{"formula": "MnB4", "sg": "P21/c", "xc": "RPBE", "isotropic shear modulus [GPa]": 233, "aggregate Young's modulus [GPa]": 539, "isotropic transverse contraction ratio": 0.158, "C11 [GPa]": 503, "C12 [GPa]": 82.7, "C13 [GPa]": 96.4}
{"formula": "PbHfO3 (lead hafnium oxide)", "sg": "Pbam", "xc": "HSE06+D3", "isotropic shear modulus [GPa]": 83.3, "aggregate Young's modulus [GPa]": 210, "isotropic transverse contraction ratio": 0.258, "C11 [GPa]": 220, "C12 [GPa]": 99.4, "C13 [GPa]": 66.5}
{"formula": "MgO (magnesium monoxide)", "xc": "PBE+D3", "isotropic shear modulus [GPa]": 129, "aggregate Young's modulus [GPa]": 305, "isotropic transverse contraction ratio": 0.181, "C11 [GPa]": 302, "C12 [GPa]": 87.9, "C13 [GPa]": 87.9, "measured": "shear modulus 131 GPa (periclase, 298 K, isotropic aggregate (VRH)), Young's modulus 300 GPa (298 K), Poisson's ratio 0.175, C11 291 GPa (single crystal), C12 95.36 GPa (single crystal, 298 K)"}
{"formula": "CrVO4-type indium orthovanadate", "xc": "r2SCAN0", "isotropic shear modulus [GPa]": 49.3, "aggregate Young's modulus [GPa]": 126, "isotropic transverse contraction ratio": 0.281, "C11 [GPa]": 236, "C12 [GPa]": 76.2, "C13 [GPa]": 84.5}
{"formula": "AlB2-type titanium diboride", "sg": "P6/mmm", "xc": "DFT-LDA", "isotropic shear modulus [GPa]": 280, "aggregate Young's modulus [GPa]": 630, "isotropic transverse contraction ratio": 0.125, "C11 [GPa]": 703, "C12 [GPa]": 77.6, "C13 [GPa]": 121, "measured": "shear modulus 230 GPa (300 K), Young's modulus 551 GPa (298 K), Poisson's ratio 0.11 (ceramic, hot pressed), C11 690 GPa (hexagonal, single crystal, 298 K), C12 48 GPa (single crystal, dynamic resonance), C13 98.4 GPa (single crystal, 300 K, rectangular parallelepiped resonance)"}
{"formula": "Au (gold)", "xc": "AM05", "isotropic shear modulus [GPa]": 25.2, "aggregate Young's modulus [GPa]": 72.0, "isotropic transverse contraction ratio": 0.430, "C11 [GPa]": 191, "C12 [GPa]": 162, "C13 [GPa]": 162, "measured": "shear modulus 27 GPa, Young's modulus 80 GPa (fcc, 293 K), Poisson's ratio 0.42 (hard drawn), C11 190 GPa, C12 162.98 GPa (single crystal, 296.5 K)"}
{"formula": "chalcopyrite ZnGeAs2", "sg": "I-42d", "xc": "vdW-DF3-opt2", "isotropic shear modulus [GPa]": 37.9, "aggregate Young's modulus [GPa]": 94.6, "isotropic transverse contraction ratio": 0.248, "C11 [GPa]": 96.8, "C12 [GPa]": 45.1, "C13 [GPa]": 45.7}
{"formula": "ReB4 (rhenium tetraboride)", "sg": "P6_3/mmc", "xc": "r2SCANh", "isotropic shear modulus [GPa]": 254, "aggregate Young's modulus [GPa]": 608, "isotropic transverse contraction ratio": 0.195, "C11 [GPa]": 627, "C12 [GPa]": 127, "C13 [GPa]": 118}
{"formula": "Y3Ga5O12", "sg": "Ia-3d", "xc": "BLYP", "isotropic shear modulus [GPa]": 78.3, "aggregate Young's modulus [GPa]": 199, "isotropic transverse contraction ratio": 0.270, "C11 [GPa]": 238, "C12 [GPa]": 96.8, "C13 [GPa]": 96.8, "measured": "shear modulus 92 GPa (garnet, single crystal, average from measured elastic constants, Brillouin scattering), Young's modulus 235 GPa (garnet, single crystal, average from measured elastic constants, Brillouin scattering), Poisson's ratio 0.28 (garnet, single crystal, average from measured elastic constants, Brillouin scattering), C11 290 GPa (garnet), C12 116 GPa (single crystal)"}
{"formula": "cubic caesium lead chloride", "sg": "Pm-3m", "xc": "vdW-DF-cx", "isotropic shear modulus [GPa]": 10.5, "aggregate Young's modulus [GPa]": 27.5, "isotropic transverse contraction ratio": 0.309, "C11 [GPa]": 57.8, "C12 [GPa]": 7.2, "C13 [GPa]": 7.2, "measured": "shear modulus 5.67 GPa (cubic perovskite, single crystal, 323 K, isotropic Hill average from single-crystal elastic constants, ultrasonic pulse), Poisson's ratio 0.373 (cubic perovskite, single crystal, 323 K, isotropic Hill average from single-crystal elastic constants, ultrasonic pulse)"}
{"formula": "orthorhombic calcium metastannate", "xc": "rVV10", "isotropic shear modulus [GPa]": 76.0, "aggregate Young's modulus [GPa]": 194, "isotropic transverse contraction ratio": 0.275, "C11 [GPa]": 267, "C12 [GPa]": 89.5, "C13 [GPa]": 104, "measured": "shear modulus 89.3 GPa (powder, ultrasonic interferometry)"}
{"formula": "chalcopyrite ZnSnP2", "sg": "I-42d", "xc": "revPBE", "isotropic shear modulus [GPa]": 38.0, "aggregate Young's modulus [GPa]": 94.2, "isotropic transverse contraction ratio": 0.241, "C11 [GPa]": 94.3, "C12 [GPa]": 43.2, "C13 [GPa]": 43.4}
{"formula": "YNi2B2C", "sg": "I4/mmm", "xc": "DFT (PBE)", "isotropic shear modulus [GPa]": 75.0, "aggregate Young's modulus [GPa]": 198, "isotropic transverse contraction ratio": 0.320, "C11 [GPa]": 280, "C12 [GPa]": 136, "C13 [GPa]": 138, "measured": "C11 294 GPa (300 K, ultrasound), C12 157 GPa (300 K, ultrasound), C13 125 GPa (single crystal, 300 K, resonant ultrasound spectroscopy)"}
{"formula": "half-Heusler BiPdGd", "xc": "HSE06+D3", "isotropic shear modulus [GPa]": 49.5, "aggregate Young's modulus [GPa]": 127, "isotropic transverse contraction ratio": 0.285, "C11 [GPa]": 164, "C12 [GPa]": 65.9, "C13 [GPa]": 65.9, "measured": "Young's modulus 102 GPa (half-Heusler, polycrystal, PEM)"}
{"formula": "β-lithium metagallate", "xc": "r2SCAN+D3", "isotropic shear modulus [GPa]": 50.5, "aggregate Young's modulus [GPa]": 129, "isotropic transverse contraction ratio": 0.282, "C11 [GPa]": 185, "C12 [GPa]": 76.9, "C13 [GPa]": 60.0}
{"formula": "Cu3SbSe4", "sg": "I-42m", "xc": "optB86b-vdW", "isotropic shear modulus [GPa]": 19.1, "aggregate Young's modulus [GPa]": 51.9, "isotropic transverse contraction ratio": 0.363, "C11 [GPa]": 79.9, "C12 [GPa]": 55.3, "C13 [GPa]": 54.8, "measured": "shear modulus 19 GPa (298 K), Young's modulus 53 GPa (298 K), Poisson's ratio 0.3 (polycrystal, 96.6% dense, 295 K, from measured sound velocities)"}